CuC2N3H2 (P-1): calculated and measured properties

### Volume
| source | value | notes |
|---|---|---|
| r2SCAN+rVV10 | 10.01 Å³/atom | calculated |
| experiment | 10.84 Å³/atom | 293 K, diffraction |